With PBE, we obtain for LaLi$_6$Sc (R-3m, no. 166) a volume of 23.0 Å³ per atom.
With PBEsol, we obtain for hexagonal CdS a volume of 24.8 Å³ per atom. When it is measured, the volume is 25.12 Å³/atom (diffraction).
With MEAM (force field), we obtain for Fe4Co3Ni (Cmmm) a shear modulus (Hill average) of 70.24 GPa, a Young's modulus (Hill average) of 189.3 GPa, a Poisson's ratio (Hill average) of 0.348, a longitudinal speed of sound in a polycrystal of 6.056 km/s, a transverse speed of sound in a polycrystal of 2.925 km/s and an elastic Debye temperature of 432.4 K.
With PBE, we obtain for MgZnO2 (P3m1) (-1% biaxial strain in the (0001) plane) a static dielectric constant of 7.7.
Calculations on Zn$_3$SeTe$_2$ (P3m1, no. 156) (under biaxial strain of +2% in the (0001) plane) with PBEsol yield a volume of 26.8 Å³ per atom.
With WC, we obtain for a two-dimensional structure of BiSb$_5$Se$_9$ (+2.4% in-plane uniaxial strain perpendicular to the shortest lattice vector) (remark: doubtful) a hole mass (harmonic mean over directions) of 0.630 m_e.
With r2SCAN, we obtain for KLuS$_2$ (R-3m, no. 166) (under biaxial strain of +1.5% in the (10-10) plane) a strain normal to the (10-10) plane of -0.797 %.
Calculations on GaIn3O6 (R3) (on the lattice of ScIn3O6) with WC yield an electron effective mass of 0.11 electron masses.
With LDA, we obtain for Sr$_2$MnO$_3$Cl (P4/nmm, no. 129) (spin-unpolarized) a volume of 14.2 Å³ per atom. In experiments on Sr2MnO3Cl (P4/nmm), the volume is 15.54 Å³/atom (diffraction).
Calculations on HfRh$_3$ (Pm-3m, no. 221) (under biaxial strain of -1.2% in the (001) plane) with LDA yield a density of states within about 0.2 eV of the Fermi level of 0.917 states/eV per atom and a mean Fermi velocity of 4.236 10⁵ m/s.
Calculations on LiMg$_2$Sn (Cm, no. 8) (shear strain of +3% between the [100] and [010] directions) with LDA yield a mean distance to the nearest neighbour of 2.936 Å, a shortest distance from Mg to its first shell of neighbours of 2.990 Å and a longest distance from Mg to its first shell of neighbours of 3.330 Å.
With r2SCAN, we obtain for HfSnS$_3$O (Cm, no. 8) (+1.2% strain applied along the [010] axis) a hole mass (harmonic mean over directions) of 1.084 m_e, an energy relative to the unstrained cell of 1.232 meV/atom and a uniaxial stress, positive in tension of 1.642 GPa.
Calculations on alpha-quartz SiO2 (P3221) with rigid-ion Morse (force field) (remark: doubtful) yield an energy relative to the Ima2 structure of -129.4 meV/atom.
With PET-OMat-S (machine-learned potential), we obtain for Cu$_3$O$_2$Se (P-6m2, no. 187) (P = 5 GPa) a volume of 13.3 Å³ per atom.
Calculations on PbGeO$_3$ (Cm, no. 8) (-2% strain applied along the [100] axis) with LAK yield a theoretical band gap of 0.36 eV. Experimentally, PbGeO3 (phase not stated) has an optical gap of 3.94 eV (powder, nanostructure, flower-like microstructures of nanorods 100-300 nm wide, optical absorption edge).
Calculations on rhombohedral strontium nickel ruthenium oxide (Sr3NiRuO6) (#167) with PBE+U yield a theoretical gap between filled and empty bands at the mesh's k-points, which can be wider than the band gap (0 if under 0.1 eV) of 0.00 eV.
Calculations on GeSb2S4 (R-3m) (+1% biaxial strain in the (0001) plane) with LDA (remark: doubtful: it relaxed to a cell whose proportions differ from the given one's by over 8%) yield a density of states within about 0.2 eV of the Fermi level of 0.413 states/eV per atom, an energy relative to the unstrained cell of 1.627 meV/atom and a mean in-plane stress, positive in tension of 1.146 GPa.
With PBE, we obtain for LuTiFe$_{11}$C (Imm2, no. 44) a largest spin moment on one atom of 2.540 μB.
Calculations on Ti$_3$IrSi$_4$ (Pm, no. 6) (uniaxial strain ∥ [100]: -2.25%, transverse dimensions constant) with r2SCAN+D3(BJ)-ATM yield a density of states within about 0.2 eV of the Fermi level of 0.526 states/eV per atom, an energy relative to the unstrained cell of 7.395 meV/atom and a uniaxial stress, positive in tension of -7.571 GPa.
Calculations on MgTiGeO$_5$ (Amm2, no. 38) with PBEsol yield a lattice constant a of 9.882 Å, a lattice constant b of 3.678 Å, a lattice constant c of 9.731 Å, a density of 4.222 g/cm³, a mean distance to the nearest neighbour of 1.882 Å and a shortest distance from Mg to its first shell of neighbours of 1.956 Å.
With revTPSS, we obtain for LaHfNO$_2$ (Pmma, no. 51) (P = 3 GPa) a theoretical band gap of 1.25 eV. Measurements on LaHfNO2 (Pnma) at ambient pressure find a band gap of 3.35 eV.
With LDA (VWN), we obtain for Ir$_2$Cu (I4/mcm, no. 140) (at the lattice parameters of Co$_2$Cu) a density of states within about 0.2 eV of the Fermi level of 1.247 states/eV per atom.
With HSE06+D3(BJ)-ATM, we obtain for InGa$_3$As$_4$ (P-43m, no. 215) a theoretical smallest direct gap of 0.981 eV. When In0.25Ga0.75As (alloy, F-43m) is measured, the band gap is 1.18 eV (film, strained on GaAs, optical measurement).
With PET-OMat-S (machine-learned potential), we obtain for MgAg$_2$SiS$_4$ (Pmn2$_1$, no. 31) a lowest optical phonon at the zone centre (negative if imaginary) of 36.37 cm⁻¹.
Calculations on Mg2GeSiO6 (Cc) with r2SCAN (remark: doubtful: it includes the strain energy of another functional's geometry) yield a formation energy of -2.74 eV per atom.
Calculations on HfZrTi2Si8 (Cm) (+2.4% biaxial strain in the (001) plane, other dimensions held) with PET-OMAD-S (machine-learned potential) yield an energy relative to the unstrained cell of 17.71 meV/atom and a mean in-plane stress, positive in tension of 7.460 GPa.
Calculations on B2 MnPd (Pm-3m) with RPBE (remark: not the ground state) yield a formation energy of -0.28 eV per atom.
With PBE, we obtain for HfTiSi2O8 (Pm) (-1% biaxial strain in the (001) plane) a lattice constant a of 4.405 Å, a lattice constant b of 2.888 Å, a lattice constant c of 9.174 Å, a density of 5.841 g/cm³, a mean distance to the nearest neighbour of 1.854 Å and a shortest distance from Ti to its first shell of neighbours of 1.910 Å.
Calculations on SnGe$_2$Si$_3$N$_8$ (C2, no. 5) (under biaxial strain of +2% in the (001) plane) with PBEsol yield a lattice constant a of 9.670 Å, a lattice constant b of 6.936 Å, a lattice constant c of 6.678 Å, a density of 4.831 g/cm³, a mean distance to the nearest neighbour of 1.785 Å and a shortest distance from Sn to its first shell of neighbours of 1.998 Å.
Calculations on Tb$_2$Cu$_9$Mn$_3$P$_7$ (Pm, no. 6) with PBE yield a formation energy of -0.45 eV per atom.
With PW91, we obtain for Al$_2$NP (P3m1, no. 156) (+2.4% strain applied along the [1-100] axis) an energy relative to the unstrained cell of 4.091 meV/atom and a uniaxial stress, positive in tension of 3.515 GPa.
Calculations on Ga$_3$Al$_2$InSb$_6$ (Cm, no. 8) with PET-OMat-S (machine-learned potential) yield a volume of 24.9 Å³ per atom.